Simulation summary

| Compound | Symmetry | System | experimental value | Theory | Remark | Result |
|---|---|---|---|---|---|---|
| (100)-oriented InGa4As5 surface | I-4 | 13.7 Å thin film | - | DFT (PBEsol) | - | electron affinity 4.25 eV |
| (100)-oriented GaAl4Sb5 surface | Imm2 | 6.5 Å thin film | - | vdW-DF2 | - | electron affinity 4.57 eV |
| MnNiAl2 | P4/mmm | (110) surface, 9.9 Å film | - | DFT (PBEsol) | doubtful: it includes the strain energy of another functional's geometry | surface energy 2.03 J/m2 |
| Na3PS4 | - | (001) thin film, ~14 Å thick, indexed on the ordered crystal's axes | - | HSE06@PBE | - | electron affinity 2.90 eV |
| Li4Zn4As3P | P-43m | Cd-for-Zn substitution (Cd_{Zn}), on 1 of 8 sublattice sites | - | DFT (PBEsol) | - | theoretical widest gap near the Fermi level 0.753 eV; theoretical gap between filled and empty levels 0.753 eV |
| MoSSe | P-6m2 | neutral interstitial H atom (H_{i}), supercell of 24 atoms | - | PBE+D3(BJ) | - | largest shift of a host atom 0.054 Å |
| InGaN2 | P3m1 | neutral native Ga interstitial (Ga_{i}), supercell of 48 atoms | - | PBE+D3(BJ) | doubtful: the moment doesn't fit the electron count, so bands are partly filled on this k-mesh | net spin moment of the cell 0.875 μB; largest spin moment on one atom 0.224 μB |
| C | Fd-3m | (110) surface, 5.0 Å film, hydrogen-capped | C (diamond, Fd-3m): band gap 5.47 eV (undoped) | DFT (PBE) | doubtful | theoretical band gap 3.73 eV |
| NaLi7B4O10 | P1 | - | - | MACE-MPA-0 (machine-learned potential) | - | formation energy -2.37 eV/atom |
| (100)-oriented SrSbBr surface | Fdd2 | 3.7 Å thin film | - | DFT (PBE) | doubtful: the cells may differ in a second way, such as a distortion that only some of them made, so their differences needn't come from the stated change | ionization energy 4.49 eV |
| ScInAlN3 | P3m1 | O substituting for N (site 5 of 6), 1 in 24 | - | SevenNet-0+D3(BJ) (machine-learned potential) | - | substitution energy -2.74 eV |
| SrPb3 | Pm-3m | - | band gap 0 eV (a metal, no gap) | LAK | - | theoretical band gap 0.00 eV |
| CoI2 | P-3m1 | sheet, 4 layers | - | rev-vdW-DF2 | - | work function 4.80 eV |
| SrPd5 | P6/mmm | La-for-Sr substitution (La_{Sr}), on 1 of 6 sublattice sites | - | DFT (PBEsol) | - | substitution energy -1.31 eV |
| WRuO4 | Cmmm | P-for-O substitution (P_{O}) (next to 2 Ru and 1 W), dopant: P, 12.5% | - | DFT-LDA | - | density of states within about 0.4 eV of the Fermi level 0.357 states/eV per atom |
| HfSn3S8 | Cm | neutral native Sn interstitial (Sn_{i}), vs. pure elements, 24 atoms/cell | - | optB86b-vdW | doubtful: it includes the strain energy of another functional's geometry | formation energy -0.13 eV |
| (100)-oriented TiTaGe2Si2 surface | C2 | 4.2 Å thin film | - | DFT (r2SCAN) | - | surface energy 1.43 J/m2 |
| CoPdNi | P3m1 | - | - | DFT (PBEsol) | - | volume 12.0 Å³/atom |
| (111)-oriented face-centered cubic Pd surface | - | 11.4 Å thin film | - | DFT (PBEsol) | - | density of states within about 0.2 eV of the Fermi level 2.336 states/eV per atom |
| (110)-oriented SnGeO4 surface | I4_1md | 4.7 Å thin film | - | PBE+D3 | - | theoretical smallest direct gap 1.943 eV |
| MoSeTe | P6_3mc | nanosheet, layer count 4 | - | rVV10 | - | cleavage energy 0.55 J/m2 |
| TiTa2NbO8 | Imm2 | - | - | MACE-MPA-0 (machine-learned potential) | - | volume 11.8 Å³/atom |
| ilmenite-type MgTiO3 | - | - | volume 10.25 Å³/atom (diffraction) | DFT (PBEsol) | - | volume 10.2 Å³/atom |
| CeLaTe6 | Amm2 | nanosheet, layer count 2 | - | PBE+D3(BJ) | doubtful | cleavage energy 0.56 J/m2 |
| MgZnO2 | I41/amd | (001) surface, 8.5 Å film | - | DFT-LDA | - | ionization energy 4.87 eV |
| CrZn2Te3 | Imm2 | - | - | revPBE | - | net magnetic moment 0.67 μB/atom |
| TaWC | P3m1 | - | - | PET-MAD-S 1.6 (machine-learned potential) | - | elastic constant C44 111.5 GPa |
| TaWMoAs2P | Cm | - | - | RPBE | doubtful: it includes the strain energy of another functional's geometry | energy of mixing from TaWMoP3 and TaWMoAs3 in the Amm2 structure 19.85 meV/atom |
| (100)-oriented NbTi surface | Cmmm | 9.7 Å thin film | - | rev-vdW-DF2 | - | density of states within about 0.2 eV of the Fermi level 1.455 states/eV per atom |
| FePt | R-3m | (11-20) surface, 6.7 Å film | - | DFT (PBEsol) | - | net magnetic moment 1.71 μB/atom |
| PtSSe | P3m1 | Bi-for-Pt substitution (Bi_{Pt}) (next to 6 Se), on 1 of 8 sublattice sites | - | DFT (r2SCAN) | doubtful: it includes the strain energy of another functional's geometry | substitution energy 1.67 eV |
| KY2CuS4 | Cmcm | Pd substituting for Cu, 1 in 4 | - | DFT (PBEsol) | - | substitution energy 0.73 eV |